DFT results

At the PBEsol level, K2SeBr6 [Fm-3m] (remark: doubtful) shows a directionally averaged hole effective mass (harmonic mean) of 0.960 m_e.

At the PBE level, manganese sulfide [F-43m] (pressurized to 2 GPa) shows a magnetic moment of 2.44 Bohr magnetons per atom.

At the PBEsol level, MgCuO2 [Cm] shows an electronic density of states near the Fermi level (within about 0.4 eV) of 0.754 states/eV per atom, an electron spin polarization in an energy window around E_F of -6.08 % and a largest local magnetic moment (spin contribution) of 0.222 μ_B.

At the PBEsol level, 6H-silicon carbide shows an average volume per atom of 10.3 Å3/atom. As measured, it has a volume of 10.36 Å³/atom (6-layer polytype, diffraction).

According to PBEsol, monoclinic tungsten trioxide [P2_1/c] has a lattice parameter a of 7.618 Å, a lattice parameter b of 7.499 Å, a c of 7.699 Å, a density ρ of 7.002 g cm⁻³, a mean NN distance of 1.809 Å and a conventional-cell β of 90.38 degrees. As measured, it has a = 7.297, b = 7.528, c = 7.68 Å (monoclinic, powder, P21/n setting, XRD Rietveld refinement, on the paper's own axes) and a density of 7.29 g/cm³ (298 K).

At the PET-MAD-S 1.6 (machine-learned potential) level, GeSi2O6 [C222] (-1.5% (001) biaxial strain, out-of-plane dimension fixed) shows an elastic strain energy of 5.219 meV/atom and a half-trace of the in-plane stress tensor (compression negative) of -3.904 GPa.

According to rSCAN, SrAl2ZrO6 [P4/mmm] has an electron effective mass m* of 0.65 m_e.

According to PBE, a free-standing 2D crystal of GeBiSbS4 has a calculated lowest direct band-gap energy E_dir of 1.190 eV.

At the PBE level, TiSiC2 [R3m] (uniaxially strained by -0.8% along [0001]) shows an average volume per atom of 11.8 Å3/atom.

At the PBEsol level, Cu2As [P4/nmm] shows an average volume per atom of 13.7 Å3/atom. Experiment gives it a volume of 14.21 Å³/atom (diffraction).

At the PBE level, Si2GeSn [Cm] ((001) plane strained biaxially by -1%) shows a calculated electronic band gap of 0.00 eV.

At the PET-OMat-S (machine-learned potential) level, Cu2AgAl [P-3m1] shows a Voigt–Reuss–Hill shear modulus of 33.87 GPa, a Young's modulus (Voigt–Reuss–Hill average) of 92.10 GPa, a C11 of 150.7 GPa, a C12 of 98.26 GPa, a C13 of 71.15 GPa and a C33 of 203.8 GPa.

According to MACE-MPA-0 (machine-learned potential), CuRh2Se4 [Fd-3m] (-1.6% biaxial strain in the (001) plane) has an average volume per atom of 19.9 Å3/atom.

At the PBEsol level, SrMnSb2 [I-4m2] (at 8 GPa) shows a largest local magnetic moment (spin contribution) of 3.276 μ_B. Experimentally, SrMnSb2 (orthorhombic Pnma) at ambient pressure has an ordered moment of 4 μB (single crystal, for Mn, 80 K, single-crystal neutron diffraction).

At the PBEsol level, Cu3Ni [Cmmm] (pressurized to 6 GPa) shows a calculated electronic band gap of 0.00 eV. In experiments on Cu0.75Ni0.25 (alloy, Fm-3m) at ambient pressure, the band gap is 0 eV (metallic, no gap).

At the PBE level, SnTiBiLiO6 [R3] shows a directionally averaged hole effective mass (harmonic mean) of 2.131 m_e.

According to PBEsol, LiMg2Mn3O8 [R3m] (-1.2% biaxial strain in the (0001) plane) (remark: doubtful: the average over energy may be far from the value at the Fermi level itself, and can even change the other way) has an electron spin polarization in an energy window around E_F of -91.71 %.

According to MS2, Ga5NiLu3 [P-62m] (uniaxially strained by +1% along [0001]) has an electronic density of states near the Fermi level (within about 0.2 eV) of 0.239 states/eV per atom, an elastic strain energy of 0.779 meV/atom and a uniaxial stress (tension positive) of 1.914 GPa.

According to PET-OMAD-S+D3(BJ) (machine-learned potential), Cu2InAlO4 [P-3m1] (+1% biaxial strain in the (10-10) plane) has an elastic strain energy of 2.407 meV/atom and a half-trace of the in-plane stress tensor (compression negative) of 3.339 GPa.

According to LDA, TiCo2Al [P4/mmm] (-4.5% uniaxial strain along [001], other dimensions held) has a calculated electronic band gap of 0.00 eV.

At the PBE level, ZrO2 [P42/nmc] shows a K_0 of 166 GPa. Experiment gives ZrO2 (P21/c) a bulk modulus of 159 GPa (powder, 298 K, synchrotron X-ray diffraction under hydrostatic pressure).

At the PBEsol level, a free-standing 2D crystal of nickel bromide (uniaxial strain of +2% in the sheet plane, transverse to the shortest primitive vector, no Poisson relaxation) shows a magnetic moment of 0.67 Bohr magnetons per atom.

At the PBE+D3(BJ) level, lithium metathiogermanate [Cc] (+3.38% [001]/[010] shear strain) (remark: doubtful: it includes the strain energy of another functional's geometry) shows an elastic strain energy of 1.638 meV/atom.

At the rev-vdW-DF2 level, PZT 50/50 [P4mm] shows a calculated lowest direct band-gap energy E_dir of 2.878 eV.

According to r²SCAN+D4, ZnMgO2 [P3m1] (-3% (10-10) biaxial strain, out-of-plane dimension fixed) has an electron effective mass m* of 0.35 m_e.

According to LDA, Cs2AgCrCl6 [P-3m1] (+1% uniaxial strain along [11-20]) has a largest local magnetic moment (spin contribution) of 3.054 μ_B, an elastic strain energy of 0.267 meV/atom and a uniaxial stress (tension positive) of 0.328 GPa.

According to SevenNet-l3i5 (machine-learned potential), alpha-quartz SiO2 [P3121] (-1% uniaxial strain along [0001]) has an elastic strain energy of 0.359 meV/atom and a uniaxial stress (tension positive) of -0.852 GPa.

At the LDA level, potassium tantalate [R-3] shows an average volume per atom of 14.4 Å3/atom. As measured, KTaO3 (Pm-3m) has a volume of 12.69 Å³/atom (298 K, diffraction).

According to HSEsol, MgBi2TiO6 [R-3] has a calculated lowest direct band-gap energy E_dir of 3.742 eV.

According to PW91, tungsten mononitride [P6_3mc] (remark: doubtful) has a Fermi velocity averaged over the Fermi surface of 3.877 10⁵ m/s.

At the PBE+D3(BJ) level, TiPBr [P3m1] ((0001) plane strained biaxially by -1%) shows a lattice parameter a of 3.456 Å, a c of 5.912 Å, a density ρ of 4.311 g cm⁻³, a mean NN distance of 2.475 Å, a smallest first-neighbour distance of titanium of 2.376 Å and a longest Ti bond length in the first coordination shell of 2.673 Å.

According to optB88-vdW, titanium diselenide [P6_3/mmc] (pressurized to 2 GPa) has an average volume per atom of 21.8 Å3/atom. When TiSe2 (P-3m1) at ambient pressure is measured, the volume is 21.60 Å³/atom (diffraction).